Computed values

LaSeO3F (space group P-1, no. 2), -3% strain applied along the [001] axis
functional: r2SCAN
lattice parameter a: 4.595 Å
b-axis lattice constant: 6.783 Å
density: 4.285 g cm⁻³
mean nearest-neighbour distance: 1.910 Å
minimum first-shell distance around F: 2.334 Å
maximum first-shell bond length around fluorine: 2.339 Å

SnSi2Ge2 (space group Cm), at 1.5 GPa
functional: r2SCAN
lattice parameter a: 13.40 Å
b-axis lattice constant: 4.034 Å
c-axis length: 9.888 Å
density: 4.561 g cm⁻³
mean nearest-neighbour distance: 2.423 Å
minimum first-shell distance around Si: 2.370 Å

tungsten molybdenum sulfide W2MoS6 (space group Cm, no. 8), (001) biaxial strain, ε = -1.2%
functional: r2SCAN+D3(BJ)
lattice parameter a: 12.34 Å
b-axis lattice constant: 3.132 Å
c-axis length: 9.558 Å
density: 6.893 g cm⁻³
mean nearest-neighbour distance: 2.395 Å
minimum first-shell distance around S: 2.394 Å

KNa2Au3SbP (space group R3m, no. 160), (0001) biaxial strain, ε = -1.6%
functional: r2SCAN
lattice parameter a: 5.790 Å
c-axis length: 20.29 Å
density: 7.011 g cm⁻³
mean nearest-neighbour distance: 2.773 Å
minimum first-shell distance around Sb: 2.717 Å
maximum first-shell bond length around antimony: 2.717 Å

Föppl-structure LiO
functional: r2SCAN
lattice parameter a: 3.112 Å
c-axis length: 7.595 Å
density: 2.392 g cm⁻³
mean nearest-neighbour distance: 1.783 Å
experiment: a = 3.183, c = 7.726 Å (diffraction), density 2.31 g/cm³ (hexagonal, 298 K)

Pd-Au compound Pd4Au (space group Immm, no. 71), (010) biaxial strain, ε = +1.5%
functional: r2SCAN
lattice parameter a: 2.849 Å
b-axis lattice constant: 3.818 Å
c-axis length: 14.24 Å
density: 13.35 g cm⁻³
mean nearest-neighbour distance: 2.767 Å
minimum first-shell distance around Pd: 2.755 Å

Ag2In2Se3S (space group Pm), +1% uniaxial strain along [010]
functional: r2SCAN
lattice parameter a: 5.919 Å
b-axis lattice constant: 4.348 Å
c-axis length: 8.564 Å
density: 5.383 g cm⁻³
mean nearest-neighbour distance: 2.511 Å
minimum first-shell distance around S: 2.398 Å

6H-ZnS, at 1.5 GPa
functional: r2SCAN
lattice parameter a: 3.786 Å
c-axis length: 18.58 Å
density: 4.210 g cm⁻³
mean nearest-neighbour distance: 2.319 Å
minimum first-shell distance around S: 2.319 Å
maximum first-shell bond length around sulfur: 2.323 Å
experiment: ZnS (6H, P63mc) at ambient pressure: a = 3.82, c = 18.71 Å, density 4.099 g/cm³

magnesium zinc oxide MgZn5O6 (space group C222, no. 21)
functional: r2SCAN
lattice parameter a: 4.553 Å
b-axis lattice constant: 13.66 Å
c-axis length: 4.553 Å
density: 5.246 g cm⁻³
mean nearest-neighbour distance: 1.968 Å

Pd-Ni compound PdNi5 (space group Cmmm, no. 65)
functional: r2SCAN
lattice parameter a: 3.572 Å
b-axis lattice constant: 10.67 Å
c-axis length: 3.570 Å
density: 9.761 g cm⁻³
mean nearest-neighbour distance: 2.470 Å

magnesium scandium oxide MgSc2O (space group R-3m, no. 166)
functional: r2SCAN
lattice parameter a: 3.229 Å
c-axis length: 22.91 Å
density: 3.135 g cm⁻³
mean nearest-neighbour distance: 2.468 Å

AlB3N4 (space group P-43m, no. 215), at 4 GPa
functional: r2SCAN
lattice parameter a: 3.808 Å
density: 3.471 g cm⁻³
mean nearest-neighbour distance: 1.632 Å
minimum first-shell distance around B: 1.613 Å
maximum first-shell bond length around boron: 1.613 Å
relative change in volume ΔV/V_0: -1.203 %

GaAlNP (space group P3m1, no. 156), at 3 GPa
functional: r2SCAN
lattice parameter a: 3.482 Å
c-axis length: 5.758 Å
density: 3.891 g cm⁻³
mean nearest-neighbour distance: 2.020 Å
minimum first-shell distance around N: 1.872 Å
maximum first-shell bond length around nitrogen: 2.091 Å

CrRh2Sn (space group I4/mmm), +2% uniaxial strain along [110]
functional: r2SCAN
lattice parameter a: 4.150 Å
c-axis length: 7.092 Å
density: 10.24 g cm⁻³
mean nearest-neighbour distance: 2.729 Å
minimum first-shell distance around Rh: 2.729 Å
maximum first-shell bond length around rhodium: 2.962 Å
experiment: unstrained CrRh2Sn (I4/mmm): a = 4.09, c = 7.16 Å

magnesium lead sulfide Mg2PbS3 (space group P-3m1, no. 164), (0001) biaxial strain, ε = +1%
functional: r2SCAN
lattice parameter a: 3.866 Å
c-axis length: 9.596 Å
density: 4.707 g cm⁻³
mean nearest-neighbour distance: 2.694 Å
minimum first-shell distance around S: 2.637 Å
maximum first-shell bond length around sulfur: 2.949 Å

Ti-Ta-V-Mn compound Ti4TaV3Mn2 (space group Amm2, no. 38), +2% strain applied along the [100] axis
functional: r2SCAN
lattice parameter a: 4.431 Å
b-axis lattice constant: 4.308 Å
c-axis length: 15.30 Å
density: 7.221 g cm⁻³
mean nearest-neighbour distance: 2.544 Å
minimum first-shell distance around V: 2.472 Å

Ba-Cu-Al compound BaCu2Al (space group R-3m, no. 166)
functional: r2SCAN
lattice parameter a: 4.307 Å
c-axis length: 17.15 Å
density: 5.269 g cm⁻³
mean nearest-neighbour distance: 2.668 Å

InAlSb2 (space group R3m), +1.5% biaxial strain in the (0001) plane
functional: r2SCAN
lattice parameter a: 4.569 Å
c-axis length: 21.89 Å
density: 4.850 g cm⁻³
mean nearest-neighbour distance: 2.729 Å
minimum first-shell distance around Sb: 2.672 Å
maximum first-shell bond length around antimony: 2.841 Å

TaW4Mo (space group P-1)
functional: r2SCAN
lattice parameter a: 4.504 Å
b-axis lattice constant: 5.278 Å
c-axis length: 5.283 Å
density: 17.36 g cm⁻³
mean nearest-neighbour distance: 2.744 Å
Ta–neighbour distance averaged over the 8 closest atoms: 2.768 Å

ordered CuIn0.5Ga0.5Te2 (space group I-42m, no. 121), (001) biaxial strain, ε = +1%
functional: r2SCAN
lattice parameter a: 6.202 Å
c-axis length: 12.07 Å
density: 5.878 g cm⁻³
mean nearest-neighbour distance: 2.625 Å
minimum first-shell distance around Te: 2.585 Å
maximum first-shell bond length around tellurium: 2.833 Å

ordered Cd0.5Hg0.5Se (space group Cm, no. 8), (001) biaxial strain, ε = +0.75%
functional: r2SCAN
lattice parameter a: 16.21 Å
b-axis lattice constant: 4.393 Å
c-axis length: 7.494 Å
density: 6.654 g cm⁻³
mean nearest-neighbour distance: 2.665 Å
minimum first-shell distance around Cd: 2.657 Å

Mn-Ag-Zn-In compound MnAgZnIn (space group P4mm, no. 99)
functional: r2SCAN
lattice parameter a: 3.099 Å
c-axis length: 7.051 Å
density: 8.414 g cm⁻³
mean nearest-neighbour distance: 2.726 Å
minimum first-shell distance around Ag: 2.726 Å
maximum first-shell bond length around silver: 3.104 Å

Mg3Y (space group Pm-3m)
functional: PBEsol
lattice parameter a: 4.627 Å
density: 2.712 g cm⁻³
mean nearest-neighbour distance: 3.272 Å

vanadium gallium carbide V2GaC (space group P63/mmc, no. 194), (0001) biaxial strain, ε = +1.5%
functional: r2SCAN
lattice parameter a: 2.961 Å
c-axis length: 12.64 Å
density: 6.355 g cm⁻³
mean nearest-neighbour distance: 2.189 Å
minimum first-shell distance around Ga: 2.693 Å
maximum first-shell bond length around gallium: 2.961 Å
experiment: unstrained V2GaC (MAX phase, P63/mmc): a = 2.93, c = 12.84 Å; unstrained V2GaC (P63/mmc): density 6.39 g/cm³ (theoretical density from lattice parameters)